Computed values

We ran HSE06 on δ-GaSe (P63mc) and found that its computed band gap is 1.67 eV. As measured, GaSe (P63mc) has a band gap of 2.3 eV (film, 3 layers, 77 K, scanning tunnelling spectroscopy).
When a (110)-oriented surface of zinc-blende mercuric telluride (film thickness 6.9 Å) is calculated with HSE06, the computed smallest direct gap is 1.416 eV. Experimentally, bulk HgTe (F-43m) has a band gap of 0.0 eV (300 K).
We ran PET-MAD-S 1.6 (machine-learned potential) on a neutral Al vacancy (site 1 of 2) in Al3Sn (I4/mmm) (32-atom cell, Al-rich) and found that its formation energy is -0.16 eV.
When a (100)-oriented surface of AsBaPRh2 (No. 107) (film thickness 7.9 Å) is calculated with PW91, the density of states within about 0.2 eV of the Fermi level is 0.340 states/eV per atom.
We ran PBE+D3(BJ) on Mg4I3Br5 (Cm) and found that its formation energy is -1.59 eV/atom.
We ran PBEsol on As substituting for S (next to 1 Cd and 3 Mg) in MgCdS2 (R3m) (1 in 14) and found that its net spin moment of the cell is 0.998 μB and its largest spin moment on one atom is 0.256 μB.
When AgAsK2 (No. 63) is calculated with PBE, the lattice constant a is 10.13 Å, the lattice constant b is 7.957 Å and the lattice constant c is 6.130 Å.
When Se4Ti5 (No. 87) is calculated with r²SCAN, the lattice constant a is 9.680 Å and the lattice constant c is 3.496 Å.